Calculated properties

rhombohedral GaZnInO4 [R3m, #160] | DFT (LDA) | calculated minimum vertical band gap: 1.295 eV [experiment: GaZnInO4 (R-3m): band gap 3.27 eV (powder, optical gap)]
wurtzite boron nitride, -3% uniaxial strain along [11-20], other dimensions held | HSE06@PBE | calculated minimum vertical band gap: 9.832 eV [experiment: BN (hexagonal (h-BN), P63/mmc): smallest direct gap 6.45 eV (film, doped, 300 K, photocurrent excitation spectroscopy)]
orthorhombic Pb2ZrTiO6 (PZT 50/50) [Pmm2, #25], +4.5% biaxial strain in the (001) plane, other dimensions held | DFT-HSE06 (remark: doubtful: the cells may differ in a second way, such as a distortion that only some of them made, so their differences needn't come from the stated change) | calculated minimum vertical band gap: 3.999 eV
trigonal ScLuO3 [P3m1, #156], +2.4% biaxial strain in the (0001) plane, other dimensions held | DFT-HSE06 | calculated minimum vertical band gap: 5.633 eV
tetragonal PbZrO3 (lead zirconate) [I4/m, #87], on the lattice of PbTiO3 | DFT-PBE | calculated minimum vertical band gap: 1.984 eV
tetragonal LaBiAl2O6 [P4/mmm, #123] | HSE06@PBE | calculated minimum vertical band gap: 4.790 eV
orthorhombic ordered Si0.5Ge0.5O2 [Cmmm, #65] | DFT-HSE06 | calculated minimum vertical band gap: 4.702 eV
Sr3Zr2O7 [I4/mmm], on the lattice of Sr3Ru2O7 | optB88-vdW | calculated minimum vertical band gap: 3.513 eV